DFT results

Crystal	Space group	Case	Method	Volume [Å^3/atom]	experiment
La3SnN2	I4/mmm	-	PBEsol	23.8	-
Ni4RuSi5	Cmmm, #65	-	PET-OMat-S (machine-learned potential)	11.6	-
Sn2GeTeSe3	P1, #1	ordered P1 structure with 42% unlike-atom pairs	PET-OMat-S (machine-learned potential)	28.3	-
Hg4Cd2Se3S3	P1, #1	-	PET-OMAD-S (machine-learned potential)	26.8	-
Nb4Li3NaO12	Im-3m, #229	-	r2SCAN	12.2	-
In2Co	Fddd, #70	ε_[001] = -0.75%, uniaxial	HISS	17.5	unstrained In2Co (Fddd): volume = 18.46 Å³/atom (diffraction)
In2SnGeGa2Se6	Amm2, #38	+2.25% (001) biaxial strain	r2SCAN	24.2	-
ScCuS2	I-42d, #122	-	PET-OMAD-S (machine-learned potential)	20.2	ScCuS2 (P3m1): volume = 18.40 Å³/atom (diffraction)